Calculated properties

With GAM, we obtain for HgZnNi₂Pt₈ [I4/mmm] a mean atomic volume of 15.4 A^3/atom.

With DFT-PBEsol, we obtain for Ga5N3As2 [R3m] a mean atomic volume of 15.4 A^3/atom.

Calculations on NiHfGe₂ [P4/nmm] with DFT-PBEsol yield a mean atomic volume of 15.5 A^3/atom.

Calculations on Hf3TiPd2 [P4mm] (-1.6% biaxial strain in the (001) plane) with DFT (LDA) yield a mean atomic volume of 17.4 A^3/atom.

Calculations on Ru₂MnSb [R3̄m] with CHGNet 0.3.0 (machine-learned potential) yield a mean atomic volume of 15.1 A^3/atom.

Calculations on Al₃PtWTi [Amm2] (-1% uniaxial strain along [010]) with r2SCAN+SOC yield a mean atomic volume of 15.0 A^3/atom.

With SevenNet-l3i5 (machine-learned potential), we obtain for Bi₃Pb₆IBr₂ [C2/m] a mean atomic volume of 36.9 A^3/atom.

With WC, we obtain for SrBaTe₂ [P4/mmm] (+1% uniaxial strain along [001]) a mean atomic volume of 39.5 A^3/atom.

With DFT (LDA), we obtain for Al₂GaPN₂ [P3m1] a mean atomic volume of 13.5 A^3/atom.

With mBEEF, we obtain for tetragonal lanthanum fluoride selenide a mean atomic volume of 20.8 A^3/atom.

Calculations on TiRhPdCu [Pmmm] with PET-OMat-S (machine-learned potential) yield a mean atomic volume of 14.0 A^3/atom.

Calculations on Zn₂RuTi₃ [P4/mmm] with MACE-MPA-0 (machine-learned potential) yield a mean atomic volume of 15.2 A^3/atom.

As measured, ICl (P21/c) has a volume of 35.72 Å³/atom (diffraction). Calculations on iodine monochloride [Cm] with PET-OMat-S+D3(BJ) (machine-learned potential) yield a mean atomic volume of 36.7 A^3/atom.

With DFT (r2SCAN), we obtain for SnHgLi₂SeTe₃ [Cm] (+1.6% uniaxial strain along [010]) a mean atomic volume of 31.3 A^3/atom.

With hybrid DFT (HSE06), we obtain for AuY₂Ge [Amm2] a mean atomic volume of 23.8 A^3/atom.

With DFT (r2SCAN), we obtain for SnSeS [I2₁2₁2₁] a mean atomic volume of 30.8 A^3/atom.

With DFT-PBEsol, we obtain for NbTaCs₂O₆ [Amm2] a mean atomic volume of 15.3 A^3/atom.

Calculations on Li₂Rb₂TeSe [Imma] with PET-OMat-S (machine-learned potential) yield a mean atomic volume of 30.3 A^3/atom.

With DFT (r2SCAN), we obtain for ZnMg₃Si₂O₈ [R3̄m] a mean atomic volume of 9.4 A^3/atom.

When Y2Si2O7 (C2/m) is measured, the volume is 12.92 Å³/atom (280 K, diffraction). Calculations on beta-yttrium disilicate [C2/m] with DFT (LDA) yield a mean atomic volume of 12.6 A^3/atom.

Calculations on CaAgAl4Ge2 [R-3m] with PET-OMat-S (machine-learned potential) yield a mean atomic volume of 20.8 A^3/atom.

When K3AlP2 (P-1) is measured, the volume is 29.67 Å³/atom (diffraction). Calculations on K3AlP2 [Ibam] with r2SCAN+D4 yield a mean atomic volume of 28.6 A^3/atom.

With DFT-PBEsol, we obtain for CdIn2SnO6 [R3] (-1.5% uniaxial strain along [1-100]) a mean atomic volume of 12.8 A^3/atom.

Calculations on LaGeNO₂ [Imma] with DFT-PBEsol yield a mean atomic volume of 11.5 A^3/atom.

With PET-OMat-S (machine-learned potential), we obtain for Ir3NiSi2 [P-4m2] a mean atomic volume of 14.5 A^3/atom.

Calculations on InAgCa [I4/mmm] with DFT-PBEsol yield a mean atomic volume of 25.3 A^3/atom.

As measured, MgCO3 (R-3c) at ambient pressure has a volume of 9.29 Å³/atom (diffraction). With optPBE-vdW, we obtain for magnesite (MgCO3) [R-3c] (at 5 GPa) a mean atomic volume of 9.2 A^3/atom.

With hybrid DFT (HSE06), we obtain for Fe4Al3Ge [P4/mmm] (remark: doubtful: it relaxed to a cell whose proportions differ from the given one's by over 8%) a mean atomic volume of 12.4 A^3/atom.

With DFT (r2SCAN), we obtain for TaSrF₇ [P2₁/m] a mean atomic volume of 13.1 A^3/atom.

With hybrid DFT (HSE06), we obtain for Sn2GaO [R3m] a mean atomic volume of 21.7 A^3/atom.

Calculations on ZrHfCN [I-4m2] with r2SCAN+SOC yield a mean atomic volume of 12.3 A^3/atom.

Experiment gives GeO2 (P42/mnm) a volume of 9.26 Å³/atom (diffraction). Calculations on germanium dioxide [C222₁] with PET-OMAD-S (machine-learned potential) yield a mean atomic volume of 16.3 A^3/atom.